Computed values

Sr3Ca2Si2N6 (C2/c) / DFT-r2SCAN / bulk modulus B: 97 GPa
Ru2Nb2La (I4/mmm, no. 139) / DFT-r2SCAN / bulk modulus B: 140 GPa
TiNbB4 (I-4m2) / DFT-r2SCAN / bulk modulus B: 285 GPa
CsMoO(P2O7) (P21/c) / r2SCAN+U / bulk modulus B: 38 GPa
RhMgCa2O6 (C2/m, no. 12) / DFT-r2SCAN / bulk modulus B: 143 GPa
NbO2 (I4_1/amd, no. 141) / DFT-r2SCAN / bulk modulus B: 201 GPa [measured: NbO2 (distorted rutile (alpha), I41/a): bulk modulus = 236 GPa (single crystal, ultrasonic measurements)]
BiMoO4F (C2/m) / DFT-r2SCAN / bulk modulus B: 46 GPa
RhYLa2O6 (P2_1/c, no. 14) / DFT-r2SCAN / bulk modulus B: 169 GPa